beta-PbO (Pbcm); HSE06+D3; a: 6.046 Å; b lattice parameter: 5.646 Å; lattice parameter c: 4.703 Å; theoretical density: 9.233 g/cm^3; mean distance to the closest neighbouring atom: 2.219 Å; min. Pb–1NN distance: 2.219 Å [observed: a = 5.876 Å (diffraction, on the paper's own axes), density 9640 kg/m³ (yellow, 298 K)]
trigonal Cd1 Pb1 Se2 (P3m1), external pressure of 8 GPa; HSE06; a: 4.089 Å; lattice parameter c: 23.77 Å; theoretical density: 6.914 g/cm^3; mean distance to the closest neighbouring atom: 2.648 Å; min. Cd–1NN distance: 2.530 Å; maximum distance from Cd to its first-shell neighbors: 2.580 Å
triclinic C8H6N2O2S4 (P-1), external pressure of 1.5 GPa; HSE06+D3; a: 4.638 Å; b lattice parameter: 5.387 Å; lattice parameter c: 10.31 Å; theoretical density: 1.905 g/cm^3; mean distance to the closest neighbouring atom: 1.291 Å; min. N–1NN distance: 1.362 Å [observed: C8H6N2O2S4 (P-1): a = 4.733, b = 5.627, c = 10.879 Å (single crystal, 298 K, single-crystal X-ray diffraction, on the paper's own axes)]
Mn5Ga (Cmmm); PBEsol; a: 3.817 Å; b lattice parameter: 9.155 Å; lattice parameter c: 3.816 Å; theoretical density: 8.579 g/cm^3; mean distance to the closest neighbouring atom: 2.384 Å; min. Ga–1NN distance: 2.507 Å
HfNb3In2 (P1), -1% biaxial strain in the (001) plane; r2SCAN; a: 5.835 Å; b lattice parameter: 5.839 Å; lattice parameter c: 7.310 Å; theoretical density: 9.767 g/cm^3; mean distance to the closest neighbouring atom: 2.864 Å; min. Hf–1NN distance: 2.893 Å
orthorhombic Pb1 Pt6 Ta1 (Amm2); r2SCAN; a: 7.999 Å; b lattice parameter: 5.705 Å; lattice parameter c: 17.35 Å; theoretical density: 19.61 g/cm^3; mean distance to the closest neighbouring atom: 2.749 Å; min. Pt–1NN distance: 2.707 Å
V2Pd (Fmmm); r2SCAN; a: 3.281 Å; b lattice parameter: 4.125 Å; lattice parameter c: 12.22 Å; theoretical density: 8.364 g/cm^3; mean distance to the closest neighbouring atom: 2.573 Å
orthorhombic Ag1 Au1 Ba2 In1 (Imm2), +2.4% uniaxial strain parallel to [010]; r2SCAN; a: 4.798 Å; b lattice parameter: 10.16 Å; lattice parameter c: 6.437 Å; theoretical density: 7.345 g/cm^3; mean distance to the closest neighbouring atom: 3.154 Å; mean transverse strain ε_trans: -0.744 %
trigonal Al5 In1 N6 (P3m1), (0001) biaxial strain, ε = -3%; r2SCAN; a: 3.074 Å; lattice parameter c: 15.69 Å; theoretical density: 4.316 g/cm^3; mean distance to the closest neighbouring atom: 1.890 Å; min. In–1NN distance: 2.047 Å; maximum distance from In to its first-shell neighbors: 2.177 Å
trigonal B2 Ga4 P5 Sb1 (P3m1); r2SCAN; a: 3.712 Å; lattice parameter c: 18.56 Å; theoretical density: 4.326 g/cm^3; mean distance to the closest neighbouring atom: 2.200 Å
δ-VN, external pressure of 12 GPa; r2SCAN; a: 4.061 Å; theoretical density: 6.444 g/cm^3; mean distance to the closest neighbouring atom: 2.030 Å; min. N–1NN distance: 2.030 Å; maximum distance from N to its first-shell neighbors: 2.030 Å; volume change: -3.288 % [observed: VN (cF8, Fm-3m) at ambient pressure: a = 4.14 Å; VN (cubic, Fm-3m) at ambient pressure: density 6.11 g/cm³]
triclinic Co1 Mn1 Ni8 Pd2 (P-1), (001) biaxial strain, ε = +2.4%; r2SCAN; a: 5.281 Å; b lattice parameter: 5.734 Å; lattice parameter c: 5.697 Å; theoretical density: 9.159 g/cm^3; mean distance to the closest neighbouring atom: 2.469 Å; min. Pd–1NN distance: 2.506 Å
monoclinic Y2O3 (C2/m), external pressure of 10 GPa; r2SCAN; a: 13.52 Å; b lattice parameter: 3.448 Å; lattice parameter c: 8.457 Å; theoretical density: 5.784 g/cm^3; mean distance to the closest neighbouring atom: 2.200 Å; min. O–1NN distance: 2.136 Å [observed: Y2O3 (C2/m): a = 13.892, b = 3.494, c = 8.614 Å (synchrotron powder XRD, on the paper's own axes); Y2O3 (monoclinic, C2/m) at ambient pressure: density 5.43 g/cm³]
YAlGeO5 (Pbam); r2SCAN; a: 7.247 Å; b lattice parameter: 8.336 Å; lattice parameter c: 5.614 Å; theoretical density: 5.259 g/cm^3; mean distance to the closest neighbouring atom: 1.890 Å; min. Y–1NN distance: 2.277 Å
trigonal Hf1 Mo3 Se2 Te6 (P3m1), +2.4% uniaxial strain parallel to [0001]; r2SCAN+rVV10; a: 3.563 Å; lattice parameter c: 28.47 Å; theoretical density: 7.373 g/cm^3; mean distance to the closest neighbouring atom: 2.700 Å; min. Te–1NN distance: 2.728 Å; maximum distance from Te to its first-shell neighbors: 2.876 Å
monoclinic ordered NiZr0.5Ti0.5 (C2/m), external pressure of 7.5 GPa; r2SCAN; a: 9.558 Å; b lattice parameter: 3.059 Å; lattice parameter c: 7.893 Å; theoretical density: 7.381 g/cm^3; mean distance to the closest neighbouring atom: 2.501 Å; min. Zr–1NN distance: 2.570 Å